Simulation summary

compound	space group	system	functional	remark	result	expt.
HfTe$_{4}$	P4/mcc, no. 124	-	Boltzmann equation in the hybrid HSE06	without scattering by electrons; metallic, and in good metals electrons carry most of the heat; the lattice part leaves out scattering by electrons, so may be too high	κ$_{e}$ at 300 K (Wiedemann–Franz, r2SCAN) 9.30 W/(m·K); HSE06 Boltzmann-transport lattice thermal conductivity anisotropy (highest/lowest direction) at 300 K 1.71; min. principal κ$_{L}$ (300 K, BTE, HSE06) 2.83 W/(m·K); average κ$_{L}$ at 300 K (HSE06, BTE) 3.50 W/(m·K)	-
GdK$_{2}$Cl$_{5}$	Pnma, no. 62	-	Boltzmann equation in r²SCAN+rVV10	-	ratio of coherence conductivity κ$_{c}$ to total lattice thermal conductivity κ$_{L}$ at 300 K (BTE with the r2SCAN functional) 30.15 %; average frequency-normalised phonon linewidth at 300 K (Boltzmann transport, r2SCAN) 4.10 %	-
scheelite-type YVO4	I41/a	-	DFT-r2SCAN	-	electronic dielectric permittivity ε$_{el}$ (r2SCAN meta-GGA) 4.60	-
lithium zinc germanate (Li$_{2}$ZnGeO$_{4}$)	Pc, no. 7	-	DFT-HSE06	-	static ε$_{r}$ 6.6	-
Hf2S3	C2/m	-	DFT-r2SCAN	-	transport spin polarisation P$_{t}$ (negative for minority spin) 0.00 %; smallest principal plasma frequency 3.26 eV; maximum plasma frequency over all directions 4.66 eV; resistivity × mean free path (ρλ) 17.2 10⁻¹⁶ Ω m²; best-axis resistivity scaling figure of merit ρ$_{0}$ × λ 14.5 10⁻¹⁶ Ω m²; ρ$_{0λ}$ along the worst transport axis 24.5 10⁻¹⁶ Ω m²	-
LiAgGa2S4	I-4	-	derived from AMSET without the carriers' screening of phonons (r²SCAN's bands fitted to HSE06's, with spin-orbit coupling), and from the phonons' Boltzmann equation (r²SCAN)	-	figure of merit zT at 600 K and optimal electron doping, with κ$_{l}$ scaled from its 300 K value 0.134	-
Ni$_{6}$MnAs	P4/mmm, no. 123	-	r²SCAN+rVV10	-	atomic volume 11.1 Å3/atom	-
indium antimonide (InSb)	-	-	DFT-HSE06	-	calculated bandgap energy 0.37 eV	band gap 0.16 eV
Zn$_{7}$MgO$_{8}$	Cm, no. 8	-	DFT-HSE06	-	net magnetization 0.00 Bohr magnetons per atom	-
SnNa$_{4}$	I4/m, no. 87	-	DFT-r2SCAN	-	mass per unit volume 2.42 g/cm³; E$_{hull}$ (compound itself excluded from the hull) 19 meV/atom; cohesive energy per atom 1.70 eV per atom; electronic density of states at the Fermi level N(E$_{F}$) 0.17 per eV per atom	SnNa4 (phase not stated): density 2.315 g/cm³ (298 K)
ZnCdSeS	R3m, no. 160	-	Boltzmann equation in r²SCAN+rVV10	-	ratio of coherence conductivity κ$_{c}$ to total lattice thermal conductivity κ$_{L}$ at 300 K (BTE with the r2SCAN functional) 1.69 %; lattice thermal conductivity anisotropy ratio κ$_{max}$/κ$_{min}$ at 300 K (BTE, r2SCAN) 1.09; lattice thermal conductivity along the least conductive direction at 300 K (BTE, r2SCAN) 5.13 W/(m·K); average frequency-normalised phonon linewidth at 300 K (Boltzmann transport, r2SCAN) 3.11 %; average lattice thermal conductivity at 300 K (r2SCAN+rVV10) 5.28 W/(m·K)	-
Pd$_{4}$YLa	Cmcm, no. 63	-	phonons alone in r²SCAN, at 300 K	-	electron mean free path λ at 300 K (r2SCAN, with any SOC correction) 15.8 nm; resistivity due to electron-phonon scattering at 300 K 20.40 micro-ohm cm	-
TlHPO$_{3}$	P2$_{1}$/c, no. 14	-	r²SCAN+rVV10	-	B$_{0}$ 26 GPa	-
BiMn$_{2}$O$_{6}$P	Pnma, no. 62	-	r²SCAN+U	-	mass per unit volume 5.61 g/cm³; E$_{hull}$ (compound itself excluded from the hull) -13 meV/atom	-
Sr2CuTeO6	I4/m	-	HSE06, on the structure from r²SCAN+U, of the electrons alone, at long wavelengths	-	optical birefringence 0.063; refractive index 1.980	-
VPaO$_{5}$	C2/c, no. 15	-	r²SCAN+rVV10	-	atomic volume 16.0 Å3/atom	-
ZnCN2	I-42d	(110) surface	DFT-r2SCAN	-	IP 6.31 eV	-
Ga$_{3}$Pd$_{4}$Na$_{2}$	Cmce, no. 64	-	DFT-r2SCAN	-	net magnetization 0.00 Bohr magnetons per atom	-
Ga$_{4}$HgSb$_{4}$Te	R3m, no. 160	-	Meep, on r²SCAN with the gap of HSE06	-	WGP ER (λ = 248 nm) 29.5 dB; wire-grid transmission for the passed polarisation at 248 nm 50 %	-
Mn$_{2}$Nb Laves phase	-	u: 5.7, j: 1.1, double counting: fixed, bands: r2scan, kelvin: 600, wavelength: 5000	r²SCAN+DMFT at 600 K with U = 5.7 eV, J = 1.1 eV and a fixed double counting	-	calculated paramagnetic-state gap in the dynamical mean-field theory calculation of optical properties 0.0 eV; DMFT reflectance at 5000 nm 83 %; α$_{DMFT}$(λ = 5000 nm) 26.5 per μm; optical spectral weight ratio SW_DMFT/SW_band (0.5 eV cutoff) 76 %; α$_{sol}$ (flat metal surface, DMFT) 35.8 %; visible light transmittance of a 10 nm metal film (DMFT) 17 %	-
Ga$_{2}$CuRh	Cmme, no. 67	-	DFT-r2SCAN	-	mass per unit volume 9.46 g/cm³; E$_{hull}$ (compound itself excluded from the hull) -17 meV/atom; cohesive energy per atom 4.23 eV per atom; electronic density of states at the Fermi level N(E$_{F}$) 0.11 per eV per atom	-
GaPSe$_{2}$S$_{2}$	C2, no. 5	(100) surface	r²SCAN+rVV10	-	IP 5.99 eV	-
Y2In2Se5	P3m1	-	r²SCAN+rVV10	-	atomic volume 27.7 Å3/atom	-
Sc$_{8}$C$_{3}$N	R$\bar{3}$m, no. 166	-	DFT-r2SCAN	-	r2SCAN resistivity of a square wire of width 8 nm at 300 K, including any spin-orbit correction 42.1 micro-ohm cm; τ$_{Drude}$ (300 K, r2SCAN, SOC-corrected where applicable) 31.1 fs; phonon contribution to the electrical resistivity at 77 K (Ziman formula) 2.03 micro-ohm cm; plasma frequency (r2SCAN, with any SOC correction) 2.29 eV; phonon-limited TCR at 300 K (r2SCAN, including any SOC correction) 0.448 % per K; ratio of worst-direction to best-direction resistivity in r2SCAN, after any SOC correction 5.28	-